According to r2SCAN meta-GGA, cubic niobium-three-tin (+1.6% uniaxial strain along [001]) has a DOS within ~0.2 eV of EF of 1.208 states/eV per atom, a strain energy per atom of -0.694 meV atom⁻¹ and an applied uniaxial stress (σ > 0 for tension) of 1.359 GPa.
According to HSE06 hybrid DFT, rhombohedral indium aluminum nitride In4Al3N7 [R3m, rhombohedral] has a ρ of 7.115 g/cm³, an average nearest-neighbor distance of 2.173 Å, an a of 3.098 Å, a unit cell dimension c of 53.76 Å and a ⟨d⟩ from the In site to its 6 NNs of 2.272 Å.
According to r2SCAN meta-GGA, orthorhombic Ta-Co compound Ta3Co [Cmmm, orthorhombic] (at 8 GPa) has a DOS within ~0.2 eV of EF of 1.018 states/eV per atom and an average vF of 3.229 10⁵ m/s.
According to optPBE-vdW, Cs2CaCu2S4 [C2/m] has a V/N of 26.2 Å³ per atom.
At the r2SCAN+SOC level, tetragonal Hf-Pd-In compound HfPd2In [P4/mmm, tetragonal] shows a V/N of 18.1 Å³ per atom.
According to DFT-LDA, AlB2-type niobium diboride [P6/mmm, hexagonal] (+1.5% shear strain between [11-20] and [0001]) has a calculated bandgap of 0.00 eV. In the lab, unstrained NbB2 (AlB2 type, P6/mmm) shows a band gap of 0 eV (a metal, no gap).
According to PBEsol+DMFT, Co2Pt3Ni2 [R3m] has a largest local d moment surviving at long times in the paramagnet of 1.409 μ_B, a largest instantaneous d-electron local moment of 1.828 μ_B and a quasiparticle mass renormalization of 2.954.
According to BEEF-vdW, KNaPH [P3m1] (+3% uniaxial strain along [11-20], other dimensions held) has an electron effective mass of 0.25 m0.
At the r2SCAN meta-GGA level, tetragonal cesium tantalum sulfide Cs3TaS4 [I-42m, tetragonal] shows an electron effective mass of 0.92 m0.
According to MACE-MPA-0 (machine-learned potential), tetragonal Sc-Ir-Co compound ScIrCo2 [P4/mmm, tetragonal] has a formation enthalpy of -0.27 eV per atom.
According to HISS, HfPd9Si2 [P4/mmm] has a calculated bandgap of 0.00 eV.
According to PET-MAD-S 1.6 (machine-learned potential), Na2TiF6 [P-31m] has a V/N of 12.7 Å³ per atom. Experimentally, Na2TiF6 (P-3m1) has a volume of 13.93 Å³/atom (diffraction).